1. CaGeN in P4/nmm, ε_[001] = +1%, uniaxial: HISS (remark: without LO-TO splitting) highest Γ-point phonon frequency 777 cm^-1
2. CuAu-ordered copper aluminum diselenide: PET-MAD-S 1.6+D3(BJ) (machine-learned potential) (remark: without LO-TO splitting) highest Γ-point phonon frequency 389 cm^-1
3. AlCu in Pnma, lattice parameters set to AuAl values: r2SCAN (remark: without LO-TO splitting) highest Γ-point phonon frequency 250 cm^-1
4. Al<sub>2</sub>NbTi<sub>3</sub> in P-3m1: r2SCAN (remark: without LO-TO splitting) highest Γ-point phonon frequency 355 cm^-1
5. PtHfSSe<sub>3</sub> in P3m1, +3% isotropic strain within the (0001) plane: r2SCAN+D3(BJ) (remark: without LO-TO splitting) highest Γ-point phonon frequency 288 cm^-1
6. SnHgLi<sub>2</sub>SeTe<sub>3</sub> in Cm, ε_[010] = +0.8%, uniaxial: PET-OMat-S (machine-learned potential) (remark: without LO-TO splitting) highest Γ-point phonon frequency 339 cm^-1
7. Zr2ZnIn in Pmmm: PET-OMAD-S (machine-learned potential) (remark: without LO-TO splitting) highest Γ-point phonon frequency 197 cm^-1
8. BiHgRbBr<sub>3</sub>Cl<sub>3</sub> in P1: r2SCAN (remark: without LO-TO splitting) highest Γ-point phonon frequency 240 cm^-1
9. scheelite-type BaWO4 in I41/a, +3% biaxial strain in the (001) plane, other dimensions held: PBEsol (remark: without LO-TO splitting) highest Γ-point phonon frequency 907 cm^-1; vs experiment: unstrained BaWO4 (I41/a): highest zone-centre phonon = 925 cm⁻¹ (spontaneous Raman)
10. Ga<sub>2</sub>Ag<sub>2</sub>Sr in I4/mmm: HSE12s (remark: without LO-TO splitting) highest Γ-point phonon frequency 193 cm^-1
11. Cu<sub>2</sub>YMg in P6<sub>3</sub>/mmc: PET-OMat-S (machine-learned potential) (remark: without LO-TO splitting) highest Γ-point phonon frequency 265 cm^-1
12. CoSi (cobalt monosilicide) in Pnma, +1.2% isotropic strain within the (001) plane: GFN1-xTB (tight binding) (remark: doubtful: it relaxed to a cell whose proportions differ from the given one's by over 8%; without LO-TO splitting) highest Γ-point phonon frequency 404 cm^-1; vs experiment: unstrained CoSi (P213): highest zone-centre phonon = 420 cm⁻¹ (single crystal, infrared reflectivity)
13. CaSrOTe in P6<sub>3</sub>mc: r2SCAN (remark: without LO-TO splitting) highest Γ-point phonon frequency 556 cm^-1
14. tetragonal Ag1 Ge1 O4 Sc1 in I-4, using the AgAlGeO<sub>4</sub> cell parameters: PBEsol (remark: without LO-TO splitting) highest Γ-point phonon frequency 812 cm^-1
15. Zn<sub>2</sub>Zr<sub>7</sub>HfMg<sub>2</sub> in I4mm, ε_[001] = +1%, uniaxial: PBEsol (remark: without LO-TO splitting) highest Γ-point phonon frequency 231 cm^-1
16. TiZnGe in P-6m2: HSEsol (remark: without LO-TO splitting) highest Γ-point phonon frequency 249 cm^-1